First-principles data

r2SCAN+rVV10 run on KCdAuSe2 in Cmme finished: mean atomic volume = 27.4 Å^3/atom
GGA-PBEsol run on CaN3Ti2 in No. 164 finished: mean atomic volume = 10.5 Å^3/atom
r2SCAN+rVV10 run on HgMg2S4Zn in No. 121 finished: mean atomic volume = 22.3 Å^3/atom
r2SCAN meta-GGA run on SrNbO3 in Pnma finished: mean atomic volume = 13.1 Å^3/atom [experiment: volume 13.07 Å³/atom (diffraction)]
r2SCAN meta-GGA run on Nb2MoB2 in P4/mbm finished: mean atomic volume = 12.2 Å^3/atom
r2SCAN meta-GGA run on O5TiY2 in No. 62 finished: mean atomic volume = 11.1 Å^3/atom
r2SCAN meta-GGA run on CuNb3 in No. 129 finished: mean atomic volume = 16.6 Å^3/atom
r2SCAN+rVV10 run on CdGeIn2P4 in No. 121 finished: mean atomic volume = 23.8 Å^3/atom
r2SCAN meta-GGA run on K2O3Pb in No. 193 finished: mean atomic volume = 16.2 Å^3/atom [experiment: volume 15.87 Å³/atom (diffraction)]
r2SCAN+rVV10 run on Ag2GeHgSe4 in No. 82 finished: mean atomic volume = 26.2 Å^3/atom
r2SCAN+rVV10 run on 4H-SZn finished: mean atomic volume = 19.4 Å^3/atom [experiment: volume 19.81 Å³/atom (4-layer polytype, diffraction)]
r2SCAN meta-GGA run on CGaMo2 MAX phase in No. 194 finished: mean atomic volume = 13.2 Å^3/atom
r2SCAN meta-GGA run on B2Ir3Sc in No. 191 finished: mean atomic volume = 12.8 Å^3/atom
HSE06 hybrid DFT run on Bi3InO16Ta4 in No. 1 finished: mean atomic volume = 13.2 Å^3/atom
r2SCAN+rVV10 run on Hf4N in Cmce finished: mean atomic volume = 18.3 Å^3/atom
r2SCAN+rVV10 run on K2Se5 in No. 19 finished: mean atomic volume = 29.0 Å^3/atom